Calculated properties

Task: estimate the hybrid DFT (HSE06) result for CsLiHgS2 [I-4m2] (on the lattice of CsLiHgSe2).
Answer: calculated band gap 2.03 eV

Task: estimate the DFT (r2SCAN) result for ScAl2N3 [P-6m2] (-1.5% uniaxial strain along [1-100]).
Answer: calculated band gap 2.84 eV

Task: estimate the HSE12 result for MgIn2GeN4 [I-42m].
Answer: calculated band gap 2.40 eV

Q: What does GLLB-SC give for ZnO [P3m1] (+2.4% biaxial strain in the (0001) plane, other dimensions held)?
A: The calculated band gap is 2.14 eV.
In the lab, unstrained ZnO (P63mc) shows a band gap of 3.37 eV (powder, 10 K, photoluminescence).

Task: estimate the RS-DDH result for cristobalite-type PNO [I212121] (-1.6% uniaxial strain along [100]).
Answer: calculated band gap 8.07 eV

Q: What does hybrid DFT (HSE06) give for MgWRh2 [Cmmm]?
A: The calculated band gap is 0.00 eV.

Task: estimate the DFT (r2SCAN) result for indium(I) selenide (In2Se) [C2/m].
Answer: calculated band gap 0.00 eV

Task: estimate the evGW@r2SCAN result for Y2VPO8 [I-4m2].
Answer: calculated band gap 6.91 eV

Task: estimate the WC result for BaAl2Te4 [I422].
Answer: calculated band gap 1.60 eV

Task: estimate the hybrid DFT (HSE06) result for Ti2VAlN2 [Imm2].
Answer: calculated band gap 0.00 eV

Q: What does r2SCAN+rVV10 give for Sn2PtSe6 [P-3m1]?
A: The calculated band gap is 0.19 eV.

Q: What does hybrid DFT (HSE06) give for Sc2GaN3 [P3m1]?
A: The calculated band gap is 3.52 eV.

Task: estimate the GW (G0W0 from r2SCAN) result for CaMnBr6 [C2].
Answer: calculated band gap 2.19 eV

Task: estimate the DFT (PBEsol) result for Sr3Ca3GeO8 [C2/m] (+3% biaxial strain in the (001) plane, other dimensions held).
Answer: calculated band gap 1.89 eV

Q: What does TASK give for LaYCN2O2 [P3m1] (at 20 GPa)?
A: The calculated band gap is 5.72 eV.

Q: What does hybrid DFT (HSE06) give for YCoAl5 [P4/mmm]?
A: The calculated band gap is 0.00 eV.

Q: What does DFT (PBEsol) give for In4GaP2As3 [R3m]?
A: The calculated band gap is 0.00 eV.

Q: What does HSEsol+SOC give for Hf2Pd3Ag [P4mm] (+1% uniaxial strain along [001], other dimensions held)?
A: The calculated band gap is 0.00 eV.

Q: What does hybrid DFT (HSE06) give for Tl2In3Br3I2 [C2/m]?
A: The calculated band gap is 1.81 eV.

Q: What does DFT (r2SCAN) give for AlInWO6 [P312] (-1% biaxial strain in the (10-10) plane)?
A: The calculated band gap is 2.73 eV.

Q: What does DFT-LDA give for C3Ge2Si [P3m1]?
A: The calculated band gap is 1.54 eV.

Q: What does hybrid DFT (HSE06) give for ordered Ti0.5Zr0.5Cu [P4mm]?
A: The calculated band gap is 0.00 eV.

Task: estimate the hybrid DFT (HSE06) result for Pb4MgTeSe4 [I4/m] (on the lattice of Pb4CdTeSe4).
Answer: calculated band gap 1.37 eV

Task: estimate the hybrid DFT (HSE06) result for ScZrSi2Sb2 [P4mm].
Answer: calculated band gap 0.00 eV